First-principles data

At the hybrid DFT (HSE06) level, a two-dimensional (2D) nanosheet of ordered In0.5Al0.5Se0.5Te0.5 shows a calculated electronic band gap of 1.4 eV.

At the DFT (r2SCAN) level, a PtSiZr(010) slab in Pnma, no. 62 (7.8 Å film) shows an electron work function of 4.5 eV.

According to DFT-PBEsol, titanium dioxide in P3121, no. 152 has a mean atomic volume of 20 A^3/atom. Experimentally, TiO2 (P42/mnm) has a volume of 10.41 Å³/atom (diffraction).

At the DFT-PBEsol level, ordered Ge0.0625Si0.9375 in Amm2, no. 38 shows a unit cell dimension a of 3.861 Å, a b of 7.722 Å and a c lattice constant of 21.77 Å.

According to MACE-MPA-0+D3(BJ) (machine-learned potential), the Br_Se defect (site 2 of 3) in ordered In0.25Ga0.75Te0.25Se0.75 in P3m1, no. 156 (1 in 12) has a substitution energy of -0.3 eV.

At the PBE+D4 level, an α-quartz silica(0001) slab (9.1 Å film) (remark: doubtful: it includes the strain energy of another functional's geometry) shows a surface formation energy of 2.3 J/m². When SiO2 (quartz, P3121) is measured, the mean surface energy is 0.78 J/m² (powder).

According to DFT (r2SCAN), O6PbSrTiZr in Pmm2, no. 25 has an average nearest-neighbor distance around Sr (CN = 4) of 2.656 Å.

According to DFT-PBE, an ordered Mg0.5Zn0.5O(10-10) slab in R-3m, no. 166 (4.4 Å film) has a mean nearest-neighbour (NN) spacing of 1.910 Å, a slab thickness d between the centres of the outermost atoms of 4.529 Å and a smallest interatomic separation of 1.780 Å.